## TiS2, sheet, on the lattice of SnS2
GGA-PBEsol results
average nearest-neighbor distance ⟨d_NN⟩: 2.468 Å
thickness d from the bottommost to the topmost atom: 2.579 Å
⟨d_NN⟩ (Ti site, 6-fold coordination): 2.468 Å

## HfAgTeSe (R3m), under an applied pressure of 8 GPa
GGA-PBEsol results
density of states within about 0.2 eV of the Fermi energy: 0.518 states/eV per atom
average electron speed at the Fermi level: 4.930 10⁵ m/s

## CaAl2Si2 (P-3m1), (0001) in-plane biaxial strain of +2%
r²SCAN results
minimum optical phonon frequency ω_min at the Γ point (imaginary modes negative): 119.4 1/cm

## TlNaF2 (R-3m)
GGA-PBEsol results
E_form: -2.12 eV atom⁻¹

## Mn3Co6Ga2Sn (P-3m1), -3.6% axial strain along [0001] at fixed cross-section
GGA-PBEsol results
magnetic moment: 1.09 μ_B/atom

## beta-gallium oxide, +1% strain applied along the [010] axis
GGA-PBE results
lattice parameter along the a axis: 12.40 Å
unit cell dimension b: 3.119 Å
unit-cell edge length c: 5.886 Å
density: 5.632 g/cm^3
average nearest-neighbor distance ⟨d_NN⟩: 1.891 Å
shortest O nearest-neighbour distance: 1.860 Å
experimental value: Ga2O3 (C2/m): a = 4.982, c = 13.433 Å (298 K, on the paper's own axes); unstrained Ga2O3 (β, C2/m): density 5.88 g/cm³ (X-ray density)

## TiNbAlC (P-3m1), +3.6% axial strain along [0001] at fixed cross-section
r²SCAN results
computed band gap: 0.00 eV

## GaAl2Sb2As (Imm2), (001) in-plane biaxial strain of +0.5%
r²SCAN results
lattice parameter along the a axis: 4.276 Å
unit cell dimension b: 12.80 Å
unit-cell edge length c: 5.968 Å
density: 4.493 g/cm^3
average nearest-neighbor distance ⟨d_NN⟩: 2.540 Å
shortest Ga nearest-neighbour distance: 2.533 Å

## tungsten trioxide (Cmcm), (010) in-plane biaxial strain of +2.4%
vdW-DF-cx results
remark: doubtful
hole conductivity effective mass (directional harmonic mean): 1.642 m_0

## ordered Sn0.5Ge0.125Si0.375 (Pm)
GFN1-xTB (tight binding) results
average volume per atom: 27.1 Å³ per atom

## Pt3CuAl4 (R3)
PET-OMat-S (machine-learned potential) results
minimum optical phonon frequency ω_min at the Γ point (imaginary modes negative): 80.20 1/cm

## PbPd3Se4 (Pmmm)
GGA-PBE results
average volume per atom: 26.0 Å³ per atom

## As4O3S3 (C2)
PBE+D3 results
E_form: -0.57 eV atom⁻¹

## tetragonal lanthanum niobate, under an applied pressure of 5 GPa
PET-OMat-S (machine-learned potential) results
average volume per atom: 13.9 Å³ per atom
experimental value: LaNbO4 (C2/c) at ambient pressure: volume 13.95 Å³/atom (diffraction)

## HfNbW2Mo2 (Imm2), on the lattice of HfZrW2Mo2
MS2 results
computed band gap: 0.00 eV

## Hf2ZrTiS2Se6 (Cm), (100) in-plane biaxial strain of -1.5%
r2SCAN+D3(BJ) results
first-shell Hf bond distance (max.): 2.648 Å
(100) out-of-plane strain: 0.683 %

## LaYAl2O6 (P-3m1)
GGA-PBE results
remark: without LO-TO splitting
highest-frequency Γ mode without LO–TO splitting: 855 1/cm

## ZnSiN2 (P-6m2), at 1.5 GPa
r2SCAN+rVV10 results
computed band gap: 0.00 eV

## theta-tantalum nitride, (0001)-plane biaxial strain: +2.4%, cell clamped out of plane
WC+SOC results
computed band gap: 0.00 eV
experimental value: unstrained TaN (ε, hexagonal, P-62m): band gap 0 eV (a metal, no gap)

## Heusler MnCu2In
r²SCAN results
bulk modulus: 112 GPa

## SnSi7 (Pm)
GGA-PBE results
⟨d_NN⟩ (Sn site, 4-fold coordination): 2.559 Å

## ScGeSbTe4 (R3m), (0001) in-plane biaxial strain of +1%
DFT-LDA results
density of states within about 0.2 eV of the Fermi energy: 0.067 states/eV per atom

## PtPdSe3S (P2_1)
GGA-PBEsol results
remark: doubtful: it includes the strain energy of another functional's geometry
E_form: -0.27 eV atom⁻¹

## ordered Hg0.5Zn0.5Te (P-4m2), -4.5% strain applied along the [001] axis
GGA-PBEsol results
strain energy E_s: 5.829 meV per atom
uniaxial stress σ (positive in tension): -1.200 GPa

## CuH4NiO4 (P-1)
r2SCAN+rVV10 results
remark: doubtful: it includes the strain energy of another functional's geometry
E_form: -1.00 eV atom⁻¹

## GaAlAsSb (Pmm2)
HSE results
computed band gap: 0.87 eV

## ScInAlN3 (Imm2)
GGA-PBEsol results
computed E_g^dir: 2.043 eV

## In2NP (P3m1)
GGA-PBE results
density of states within about 0.2 eV of the Fermi energy: 0.122 states/eV per atom

## NiAu2Sn (F-43m)
GGA-PBE results
E_form: 0.03 eV atom⁻¹

## ordered Ta0.5Nb0.5Co3 (P-6m2), (0001) in-plane biaxial strain of -1.2%
GGA-PBE results
density of states within about 0.2 eV of the Fermi energy: 0.931 states/eV per atom

## PbAgOF (P4/nmm)
GGA-PBE results
average electron effective mass: 0.50 m_0

## w-boron nitride, (0001)-plane biaxial strain: +3%, cell clamped out of plane
non-SCC DFTB (tight binding) results
strain energy E_s: 24.04 meV per atom
average in-plane normal stress (+ tensile, − compressive): 18.53 GPa